InGa3N4 (P-43m) was studied in PBE, where its aggregate shear-wave velocity VS equals 3.702 km s⁻¹ and its Debye temperature (elastic) equals 525.0 K. Within PBE, Se(Cl) in B2 CsCl (substitution level 1/16) is found to have a cell length a of 4.225 Å, an avg. dopant–NN distance (8 neighbors) of 3.719 Å and a lattice volume change on a per-atom basis of 1.235 %. monoclinic Al5GeH18 (#5) (far configuration) was studied in revPBE (remark: doubtful: it includes the strain energy of another functional's geometry), where its energy change ΔE on forming the pair from isolated defects equals -0.396 eV. In the lab, CuInO2 (R-3m) shows a volume of 13.60 Å³/atom (diffraction). Within PBE, delafossite CuInO2 (R-3m) is found to have an atomic volume of 14.2 Å3/atom. Within PET-OMAD-S+D3(BJ) (machine-learned potential), the monoclinic TiGe2O6(001) surface (#5) (17.6 Å slab) is found to have a surface energy of 0.84 J/m2. In experiments on WMoS2Se2 (alloy, P63/mmc), the optical gap is 1.74 eV (nanostructure, UV-Vis absorbance). monoclinic WMoS2Se2 (#8) was studied in HSE06@PBE, where its theoretical band gap equals 1.31 eV. Experiment gives KAuCl4 (P21/c) a formation enthalpy of -609 kJ/mol (isoperibol solution calorimetry). tetragonal KAuCl4 (#140) was studied in PET-OMAD-S+D3(BJ) (machine-learned potential), where its formation energy from the elements equals -0.99 eV/atom. An isolated sheet of monoclinic Hf3S4Se2 (#12) (layer count 2) was studied in rev-vdW-DF2, where its VBM depth below vacuum equals 6.10 eV.